First-principles data

BaCrO4 [Pnma]; BEEF-vdW; volume 16.5 Å³ per atom; vs lab value: volume 15.38 Å³/atom (diffraction)
B1 RbCl; vdW-DF3-opt2; bulk modulus B 18 GPa; vs lab value: bulk modulus 16.21 GPa (rock salt, single crystal, 295 K, adiabatic, ultrasonic pulse)
Be4Si2O7(OH)2 [Cmc21]; r²SCAN; elastic modulus C33 237 GPa; elastic modulus C44 94.3 GPa; elastic modulus C66 64.3 GPa
montebrasite (LiAl(PO4)(OH)); RPBE; volume 9.6 Å³ per atom; vs lab value: volume 8.90 Å³/atom (diffraction)
HoNiSb [F-43m], on the r2SCAN structure; r2SCANh (remark: 4f levels left out); calculated smallest valence-to-conduction band separation at the same k-point 1.66 eV
GdScS3 [Pnma]; BLYP; μ_spin(Gd) 6.88 Bohr magnetons
paraguanajuatite (Bi2Se3); r2SCAN-L; volume 30.3 Å³ per atom; vs lab value: volume 28.38 Å³/atom (diffraction)
calciotantite (CaTa4O11), r2SCAN-optimized structure; DD-r2SCANH with spin-orbit coupling; calculated E_gap 5.66 eV; vs lab value: band gap 4.4 eV (powder)